{"compound": "Ba2Ni2O5", "space_group": "C2", "method": "r2SCAN", "formation enthalpy [eV atom⁻¹]": -1.9}
{"compound": "PbHfS3", "space_group": "Pnma", "method": "LDA", "magnetization M [μB/atom]": 0.0}
{"compound": "Cu3FeGeS5", "space_group": "P1", "method": "r2SCAN", "maximum local magnetic moment [μB]": 3.39, "saturation magnetisation μ_0M_s [T]": 0.00, "E(lowest non-FM order) − E(FM) [meV per magnetic atom]": -36}
{"compound": "LaCo2Zn2", "space_group": "I4/mmm", "method": "PBE", "maximum local magnetic moment [μB]": 0.82, "saturation magnetisation μ_0M_s [T]": 0.00, "absolute value of the spin polarization at E_F [%]": 0.0, "E(lowest non-FM order) − E(FM) [meV per magnetic atom]": -12}
{"compound": "chalcopyrite silver aluminum sulfide", "method": "r²SCANh", "magnetization M [μB/atom]": 0.0}
{"compound": "TlLaTe2", "space_group": "P6_3/mmc", "method": "r2SCAN", "magnetization M [μB/atom]": 0.0}
{"compound": "Tl2Sn2S3", "space_group": "C2/c", "method": "r2SCAN", "formation enthalpy [eV atom⁻¹]": -0.5}
{"compound": "MnFe2Se4", "space_group": "I222", "method": "r2SCAN", "cell volume per atom [Å³/atom]": 26}
{"compound": "SnGe2N4", "space_group": "I-4", "method": "HSE06", "computed lowest direct bandgap [eV]": 2.65}
{"compound": "PSBr3", "space_group": "Pnma", "method": "r²SCAN+D4", "magnetization M [μB/atom]": 0.0}
{"compound": "CsRbAu2", "space_group": "Amm2", "method": "r2SCAN", "magnetization M [μB/atom]": 0.0}
{"compound": "ZnGe5As2", "space_group": "I-42d", "system": "non-spin-polarized", "method": "r²SCAN+rVV10", "cell volume per atom [Å³/atom]": 22}
{"compound": "Li2CoGeO4", "space_group": "Pc", "method": "r²SCAN+U", "formation enthalpy [eV atom⁻¹]": -2.0}
{"compound": "LiSiBO4", "space_group": "P3_121", "method": "r2SCAN", "ρ [g/cm^3]": 2.63, "formation energy ΔE_cp relative to the most competing phases [meV per atom]": 51, "cohesive energy (E_coh) [eV atom⁻¹]": 6.12}
{"compound": "CsBiHf2O6", "space_group": "Pmc21", "method": "r2SCAN", "formation enthalpy [eV atom⁻¹]": -2.8}
{"compound": "TcSe2O6", "space_group": "Imm2", "method": "r²SCAN+rVV10", "ρ [g/cm^3]": 4.95, "formation energy ΔE_cp relative to the most competing phases [meV per atom]": 65, "cohesive energy (E_coh) [eV atom⁻¹]": 4.27}
{"compound": "CsVF3", "space_group": "P6_3/mmc", "method": "r²SCAN+rVV10", "ρ [g/cm^3]": 4.59, "formation energy ΔE_cp relative to the most competing phases [meV per atom]": 26, "cohesive energy (E_coh) [eV atom⁻¹]": 4.76}
{"compound": "Mn2F5", "space_group": "Cmmm", "method": "r²SCAN+U", "remark": "the magnetic order is undecided", "maximum local magnetic moment [μB]": 3.77, "saturation magnetisation μ_0M_s [T]": 0.00, "absolute value of the spin polarization at E_F [%]": 0.0, "E(lowest non-FM order) − E(FM) [meV per magnetic atom]": -3}
{"compound": "RbAcS2", "space_group": "P63mc", "method": "HSE06", "formation enthalpy [eV atom⁻¹]": -2.0}
{"compound": "α-triphosphorus pentanitride", "space_group": "C2/c", "method": "r2SCAN", "computed lowest direct bandgap [eV]": 4.41}
{"compound": "α-cristobalite gallium phosphate", "method": "r2SCAN", "r2SCAN electronic dielectric constant": 2.40, "expt.": "GaPO4 (P3121): electronic permittivity 2.57 (optical)"}
{"compound": "Sb2N2Se3F12", "space_group": "P1", "method": "r²SCAN+D4", "magnetization M [μB/atom]": 0.0}
{"compound": "Cu2ZnTiS4", "space_group": "Pmn2_1", "method": "HSE06", "computed lowest direct bandgap [eV]": 1.92}
{"compound": "Ti5O8(SO4)2", "space_group": "I222", "method": "HSE06", "magnetization M [μB/atom]": 0.0}